Crystal; Symmetry; System; Theory; Remark; Result; measured
S4SnTi; #156; -2% (0001) biaxial strain; PBE+D3(BJ); -; "ΔE vs. the undeformed cell 9.173 meV/atom; average in-plane stress (σ_xx + σ_yy)/2 (tensile > 0) -3.551 GPa"; -
C3GeSi4; #8; under uniaxial strain of -1.5% in the [100] direction; GGA-PBEsol; -; "unit cell dimension a 12.13 Å; b lattice parameter 3.201 Å; c 5.758 Å; D_calc 3.678 g/cm³; average nearest-neighbor distance 1.950 Å; shortest bond length from Si to its first coordination sphere 1.883 Å"; -
InSbTe3; #8; under 1 GPa; DFT-LDA; -; near-Fermi-level density of states (DOS, window half-width ≈ 0.2 eV) 0.294 states/eV per atom; -
FeMo4Se8; #216; -; GGA-PBEsol; -; net magnetization 0.27 μ_B/atom; -
VS2; -; sheet; GGA-PBEsol; -; "near-Fermi-level density of states (DOS, window half-width ≈ 0.2 eV) 0.766 states/eV per atom; average in-plane Young's modulus Y_2D 98.21 N/m"; -
PtPd2Cd; C2/m; -; GGA-PBE; -; "near-Fermi-level density of states (DOS, window half-width ≈ 0.2 eV) 0.848 states/eV per atom; average electron speed at the Fermi level 3.332 10⁵ m/s"; -
Hf3O8Zr; #25; -0.8% (100) biaxial strain; PET-MAD-S 1.6 (machine-learned potential); -; average volume per atom 11.0 Å3/atom; -
LuTaO4 (lutetium tantalate); #115; -; GGA-PBE; doubtful: it includes the strain energy of another functional's geometry; E_f -3.06 eV atom⁻¹; -
AsILi4; #139; -; PET-OMAD-S (machine-learned potential); -; elastic stiffness constant C44 6.01 GPa; -
GeHf3O8; #65; -; MACE-MPA-0 (machine-learned potential); -; E_f -3.01 eV atom⁻¹; -
Sr2N (strontium subnitride); #166; under uniaxial strain of +2.4% in the [0001] direction; PW91; -; calculated band-gap energy 0.00 eV; -
Li2Pt; #194; -; GGA-PBEsol; -; "D_calc 8.800 g/cm³; average nearest-neighbor distance 2.476 Å; unit cell dimension a 4.253 Å; c 5.033 Å; mean first-shell distance at the Li site 2.677 Å"; -
CaMgTe2; #156; +1.2% (0001) biaxial strain; GGA-PBEsol; without LO-TO splitting; highest optical phonon frequency at Γ 239 1/cm; -
Cd2Ge2Sr; #139; in the unit cell of SrZn2Ge2; PBEsol+D3(BJ); -; near-Fermi-level density of states (DOS, window half-width ≈ 0.2 eV) 0.315 states/eV per atom; -
BLaPt2; #180; +4.5% (0001) biaxial strain; r2SCAN meta-GGA; -; near-Fermi-level density of states (DOS, window half-width ≈ 0.4 eV) 0.354 states/eV per atom; -
Ga4SSe2Te; #156; -; HSE06@PBE; -; calculated smallest valence-to-conduction band gap at the same k-point 1.208 eV; -
ZnV2O6 (zinc metavanadate); #5; +1.5% (001) biaxial strain; GGA-PBEsol; -; calculated band-gap energy 2.51 eV; unstrained ZnV2O6 (C2/m): band gap 2.09 eV (powder, diffuse reflectance)
B3GaN2P2; #8; -1% (001) biaxial strain; PBE+D3(BJ); -; "d_max from B to its first coordination shell 1.653 Å; out-of-plane strain ε_⊥ for the (001) orientation 0.507 %"; -
PbZrO3 (lead zirconate); #38; -; GGA-PBE; -; calculated band-gap energy 2.66 eV; -
Al2As2GaSb; #156; -; PET-OMAD-S (machine-learned potential); -; average volume per atom 24.9 Å3/atom; -
Co4NbTa; #164; -2% (0001) biaxial strain; GGA-PBE; -; "near-Fermi-level density of states (DOS, window half-width ≈ 0.4 eV) 1.489 states/eV per atom; largest atomic spin magnetic moment 0.000 μ_B; average in-plane stress (σ_xx + σ_yy)/2 (tensile > 0) -8.508 GPa; degree of spin polarisation around E_F -0.48 %"; -
Cu2As2O7; C2; -; SevenNet-l3i5 (machine-learned potential); "not the ground state; without LO-TO splitting"; highest optical phonon frequency at Γ 817 1/cm; -
Mo2S3Se; #11; (001)-plane biaxial strain: +2.4%, cell clamped out of plane; rev-vdW-DF2; -; calculated smallest valence-to-conduction band gap at the same k-point 1.182 eV; -
S2SeZn3; #156; +2.4% (11-20) biaxial strain; HSE06@PBE; -; calculated smallest valence-to-conduction band gap at the same k-point 2.099 eV; -